Simulation summary

At the PBEsol level, tetragonal lead titanate (P4mm, no. 99) (+1% biaxial strain in the (110) plane) (remark: doubtful) shows a m_e* of 0.85 mₑ.

According to r2SCAN+SOC, tetragonal ReMoO6 (P4/nmm, no. 129) (-4.5% biaxial strain in the (001) plane) has a DOS near E_F (about ±0.4 eV) of 0.152 states/eV per atom.

According to TASK, rhombohedral YAlO3 (yttrium orthoaluminate) (R-3c, no. 167) has a computed bandgap of 6.54 eV.

At the PBEsol level, orthorhombic Pb2ZrTiO6 (PZT 50/50) (Pmm2, no. 25) (+0.5% biaxial strain in the (001) plane) shows a volume of 13.6 Å3/atom.

At the PBEsol level, trigonal ordered Cd0.5Mg0.5Se (P3m1, no. 156) shows a direction-averaged hole mass m_h (harmonic mean) of 0.344 mₑ.

According to r²SCAN, rhombohedral Nb3WMo3 (R3m, no. 160) (+3% biaxial strain in the (0001) plane) has a strain along the (0001) plane normal of -2.426 %.

At the PBE level, In2V2O3S3 (C2) (+0.8% biaxial strain in the (001) plane) shows a cell length a of 10.91 angstrom, a b lattice parameter of 5.807 angstrom, a lattice parameter c of 6.251 angstrom, a mass density of 4.590 g cm⁻³, a mean NN distance of 2.152 angstrom and a d_min(O–first shell) of 1.898 angstrom.

At the WC level, trigonal ordered Cs0.5Li1.5S (P-3m1, no. 164) shows a C13 of 6.27 GPa, a C33 of 8.56 GPa, a C44 of 5.74 GPa, a VRH Poisson's ratio of 0.285, a speed of sound (longitudinal, polycrystalline) of 2.728 km s⁻¹ and a shear sound speed (polycrystalline) of 1.496 km s⁻¹.

At the rSCAN level, orthorhombic Li3PS2Se2 (Fmm2, no. 42) shows a direction-averaged hole mass m_h (harmonic mean) of 1.483 mₑ.

At the PET-OMAD-S (machine-learned potential) level, monoclinic ordered Ge1.5Si1.5N4 (Cc, no. 9) shows a VRH shear modulus G of 105.7 GPa, an isotropic Young's modulus in the Voigt–Reuss–Hill (VRH) scheme of 268.7 GPa, a VRH Poisson's ratio of 0.271, a H_V (empirical estimate) of 15.97 GPa, a speed of sound (longitudinal, polycrystalline) of 8.855 km s⁻¹ and a shear sound speed (polycrystalline) of 4.966 km s⁻¹.

At the PBEsol level, orthorhombic Ag3Cu3Sn2 (Pmm2, no. 25) shows a ΔE_f of 0.02 eV atom⁻¹.

According to PET-OMat-S (machine-learned potential), trigonal Mg3Zn5S7Se (P3m1, no. 156) (remark: without LO-TO splitting) has an ω_max(Γ) of 383 cm^-1.

According to HSE06@PBE, AgAlZr2O6 (Pmm2) (at 5 GPa) has a computed bandgap of 3.15 eV.

At the PET-OMat-S (machine-learned potential) level, Pb5STe4 (I4/mmm) shows a softest optical mode frequency at q = 0 (negative if unstable) of -83.79 cm^-1.

At the GFN1-xTB (tight binding) level, orthorhombic ordered Ge0.25Si0.75 (Pmc2_1, no. 26) shows a softest optical mode frequency at q = 0 (negative if unstable) of 64.49 cm^-1.

According to PBEsol, orthorhombic TaTi2RuO8 (Pmmm, no. 47) has a computed bandgap of 0.00 eV.

At the HSEsol level, tetragonal VO2 (vanadium dioxide) (I4/m, no. 87) shows a net magnetization of 0.33 μ_B/atom.

According to Stillinger-Weber (force field), Cd4SSe2Te (P3m1) has a C44 of 27.06 GPa, a VRH Poisson's ratio of 0.265, a speed of sound (longitudinal, polycrystalline) of 3.977 km s⁻¹, a shear sound speed (polycrystalline) of 2.250 km s⁻¹ and an elastic-constant Debye temperature T_D of 244.2 K.

At the PBEsol level, monoclinic Pb3ZnS2Se2 (Cm, no. 8) shows a direction-averaged hole mass m_h (harmonic mean) of 0.580 mₑ.

At the r²SCAN level, orthorhombic Pt4Pd2GeSi2 (Immm, no. 71) shows a computed bandgap of 0.00 eV.

According to LAK, W3C (Pnma) (on the lattice of Cr3C) has a DOS near E_F (about ±0.4 eV) of 0.345 states/eV per atom.

At the PBEsol level, monoclinic BaSrTi2O6 (BST50) (Pm, no. 6) (-1.2% biaxial strain in the (001) plane) shows a m_e* of 0.72 mₑ.

According to GFN1-xTB (tight binding), GaAl3As4 (P-3m1) (-1.2% biaxial strain in the (11-20) plane) (remark: doubtful: it relaxed to a cell whose proportions differ from the given one's by over 8%) has a volume of 17.3 Å3/atom.

At the PBE level, monoclinic NbWSi4 (C2/m, no. 12) (+1.5% uniaxial strain along [010]) shows a maximum first-shell W–neighbour separation r_max of 2.679 angstrom and a mean transverse normal strain of -0.392 %.

At the r²SCAN level, rock-salt silver fluoride (Fm-3m, no. 225) shows a density of states at the Fermi level of 0.080 states/eV per atom.

At the LAK level, Ta (Im-3m) shows a volume of 19.0 Å3/atom. Experimentally, Ta (Im-3m) has a volume of 18.06 Å³/atom (diffraction).

According to LDA, Sc3Ga2N5 (C2/m) has a direction-averaged hole mass m_h (harmonic mean) of 0.429 mₑ.

According to WC, monoclinic FeCo4 (C2/m, no. 12) (+3% uniaxial strain along [100]) has a DOS near E_F (about ±0.2 eV) of 1.038 states/eV per atom, a spin polarization near the Fermi level of -64.49 % and a maximum local spin moment of 2.484 Bohr magnetons.

According to optB88-vdW, ReB4 (Immm) has a DOS near E_F (about ±0.2 eV) of 0.209 states/eV per atom.

According to PBEsol, orthorhombic Al2GaPAs2 (Immm, no. 71) (at 2 GPa) has a volume of 17.2 Å3/atom.

At the r2SCAN+D3(BJ) level, MgTe (F-43m) shows a volume of 33.2 Å3/atom. As measured, MgTe (P63mc) has a volume of 33.00 Å³/atom (diffraction).

According to MACE-MPA-0 (machine-learned potential), monoclinic Ag2AuSn (Pm, no. 6) has a bulk modulus B_0 of 71 GPa.